{"compound": "AsBrHg3S4", "space_group": "P63mc, hexagonal", "method": "DFT-r2SCAN", "crystal cohesive energy [eV atom⁻¹]": 2.20}
{"compound": "rock-salt ClRb", "space_group": "Fm-3m, cubic", "method": "optB86b-vdW", "isotropic shear modulus [GPa]": 8.47, "E_iso [GPa]": 21.9, "ν_iso": 0.293, "elastic stiffness c11 [GPa]": 44.5, "elastic stiffness c12 [GPa]": 4.2, "elastic stiffness c13 [GPa]": 4.2, "lab value": "shear modulus = 7.63 GPa (rock salt, 295 K, Hill average from single-crystal stiffnesses, ultrasonic pulse), Young's modulus = 19 GPa (polycrystal, 298 K), Poisson's ratio = 0.298 (NaCl structure, polycrystal, 298 K, Voigt-Reuss-Hill average of single-crystal constants, from single-crystal elastic constants), C11 = 36.1 GPa (cubic, 298 K), C12 = 6.2 GPa (single crystal, 300 K)"}
{"compound": "orthorhombic BaI2", "space_group": "Pnma, orthorhombic", "method": "optB86b-vdW", "lattice parameter a [angstrom]": 8.835, "b-axis length [angstrom]": 5.253, "c [angstrom]": 10.662, "lab value": "a = 8.922, b = 5.304, c = 10.695 Å (quoted from Brackett et al., on the paper's own axes)"}
{"compound": "S3SnTl2", "space_group": "C2/m, monoclinic", "method": "BLYP", "computed VBM–CBM gap [eV]": 1.03, "lab value": "band gap = 1.44 eV (indirect)"}
{"compound": "CeP12Ru4", "space_group": "Im-3, cubic", "method": "LAK", "V/N [Å3/atom]": 15.7}
{"compound": "NiTa2O6", "space_group": "P42/mnm", "method": "DFT-HSE06", "spin moment of nickel [μ_B]": 1.73, "lab value": "ordered moment = 1.6 μB (for Ni, 1.5 K, neutron powder diffraction)"}
{"compound": "C15 Co2Ta", "space_group": "Fd-3m, cubic", "method": "revTPSS", "spin moment of cobalt [μ_B]": 0.36}
{"compound": "BaHo2O5Zn", "space_group": "Pnma, orthorhombic", "method": "PBE+D3", "static dielectric constant": 20.5, "lab value": "static permittivity = 17.2 (ceramic, at 9.8 GHz)"}
{"compound": "haydeeite (Cl2Cu3H6MgO6)", "method": "PBE+D3", "computed VBM–CBM gap [eV]": 0.71}
{"compound": "InNi2Ti", "space_group": "Fm-3m, cubic", "method": "DFT (LDA)", "formation energy [eV atom⁻¹]": -0.41, "lab value": "formation enthalpy = -0.2954 eV/atom (298 K, direct reaction calorimetry)"}
{"compound": "CdSb", "space_group": "Pbca, orthorhombic", "method": "rVV10", "K0 [GPa]": 40}
{"compound": "B3 BeTe", "method": "PBE+D3", "isotropic shear modulus [GPa]": 42.8, "E_iso [GPa]": 104, "ν_iso": 0.218, "elastic stiffness c11 [GPa]": 103, "elastic stiffness c12 [GPa]": 41.2, "elastic stiffness c13 [GPa]": 41.2, "lab value": "BeTe (F-43m): C11 = 89 GPa (film, Raman frequencies of folded acoustic phonons)"}
{"compound": "AlCe3", "space_group": "P63/mmc, hexagonal", "method": "r2SCAN0", "formation energy [eV atom⁻¹]": -0.38, "lab value": "formation enthalpy = -108 kJ/mol (powder, 300 K, direct isoperibol calorimetry)"}
{"compound": "Ruddlesden-Popper Ba2S4Zr", "method": "vdW-DF-cx", "computed VBM–CBM gap [eV]": 0.53}
{"compound": "fluorite-type Cl2Sr", "space_group": "Fm-3m, cubic", "method": "vdW-DF3-opt2", "remark": "without LO-TO splitting", "highest optical phonon frequency at Γ [cm⁻¹]": 186}
{"compound": "GdRh2Si2", "space_group": "I4/mmm, tetragonal", "method": "HSEsol", "formation energy [eV atom⁻¹]": -1.34}
{"compound": "NdPO4", "space_group": "P21/c", "method": "DFT-HSE06", "remark": "4f levels left out", "computed VBM–CBM gap [eV]": 7.49}
{"compound": "Sn3Y5", "space_group": "P63/mcm, hexagonal", "method": "rVV10", "formation energy [eV atom⁻¹]": -0.72, "lab value": "formation enthalpy = -582.4 kJ/mol (calorimetry)"}
{"compound": "cubic Laves phase Co2Hf", "method": "r2SCAN+D3", "spin moment of hafnium [μ_B]": 0.27, "spin moment of cobalt [μ_B]": 1.32}
{"compound": "B10Ba2O17", "space_group": "P-1, triclinic", "system": "geometry: r2SCAN", "method": "LC-ωPBE", "computed VBM–CBM gap [eV]": 13.28}
{"compound": "GeHfO4", "space_group": "I41/a, tetragonal", "method": "AM05", "isotropic shear modulus [GPa]": 97.5, "E_iso [GPa]": 257, "ν_iso": 0.316, "elastic stiffness c11 [GPa]": 430, "elastic stiffness c12 [GPa]": 178, "elastic stiffness c13 [GPa]": 140}
{"compound": "rock-salt ClLi", "space_group": "Fm-3m, cubic", "method": "PBE0", "zone-center TO phonon frequency [cm⁻¹]": 177, "lab value": "zone-centre TO phonon = 191 cm⁻¹ (infrared reflectivity oscillator fit)"}
{"compound": "MoPt2-type Pt2V", "method": "BLYP", "lattice parameter a [angstrom]": 2.790, "b-axis length [angstrom]": 3.857, "c [angstrom]": 8.631, "lab value": "a = 2.73, b = 3.8, c = 8.323 Å (diffraction, on the paper's own axes)"}
{"compound": "NaGe3P3", "space_group": "Pmc21", "method": "rev-vdW-DF2", "V/N [Å3/atom]": 22.6, "lab value": "volume = 22.51 Å³/atom (93 K, diffraction)"}